formula & space group & system & measured & functional & bulk modulus [GPa] \\
\hline
K$_2$SrCd$_2$Te$_4$ & C2/m, no. 12 & - & - & PET-OMat-S (machine-learned potential) & 16 \\
Ni2AuIn4 & R-3m & - & - & SevenNet-0 (machine-learned potential) & 81 \\
Sr$_2$SnTe$_3$ & P-3m1, no. 164 & at the lattice parameters of Ca$_2$SnTe$_3$ & - & PBEsol & 57 \\
Pd5GeP & P4/mmm & - & - & r2SCAN & 177 \\
La$_4$AsTe$_7$ & P-4m2, no. 115 & - & - & PBEsol & 62 \\
stillwellite-type CaBPO$_5$ & - & - & - & MACE-MPA-0 (machine-learned potential) & 100 \\
MnFe2PtCo2 & Cmmm & - & - & PET-OMat-S (machine-learned potential) & 180 \\
Co$_2$InBi$_2$ & P2$_1$/m, no. 11 & - & - & PET-OMat-S (machine-learned potential) & 69 \\
TaNb$_2$Co$_2$Al$_7$ & Cm, no. 8 & - & - & SevenNet-0 (machine-learned potential) & 157 \\
V$_2$Co$_3$Cu & Amm2, no. 38 & - & - & PET-OMat-S (machine-learned potential) & 194 \\
TaC & P63/mmc & - & TaC (Fm-3m): bulk modulus = 344 GPa (room-temperature experiment of Brown et al. 1966) & PET-OMAD-S (machine-learned potential) & 254 \\
Rb$_2$AuCuSe$_2$ & C2/m, no. 12 & - & - & PBEsol & 17 \\